Simulation summary

Compound	Symmetry	Method	Remark	Result	experiment
orthorhombic iron disilicide	-	rVV10	-	calculated least direct gap 0.69 eV	smallest direct gap = 0.89 eV (β, 85 K, optical measurements)
Tb4GaSbS9	Aea2, No. 41	r2SCANh	4f levels left out	calculated least direct gap 3.22 eV	band gap = 2.44 eV (orthorhombic)
hexagonal vanadium diboride	-	BLYP	-	volume 8 Å³ per atom	volume = 7.93 Å³/atom (295 K, diffraction)
cubic calcium fluoride	-	r2SCAN	-	elastic constant C66 35.6 GPa	C66 = 33.8 GPa (fluorite, single crystal)
perovskite NaOsO3	-	r2SCAN+D3	-	spin moment of Os 1.03 μB	ordered moment = 1 μB (perovskite, for Os)
KBO2 (potassium metaborate)	R-3c, No. 167	PBEsol	-	volume 14 Å³ per atom	volume = 14.37 Å³/atom (diffraction)
chalcopyrite cadmium tin phosphide	I-42d, No. 122	r2SCAN0	-	Debye temperature 302 K	Debye temperature = 264 K (chalcopyrite)
Pd3Si	Pnma, No. 62	r2SCANh	-	formation energy -0.7 eV per atom	formation enthalpy = -253 kJ/mol (298 K)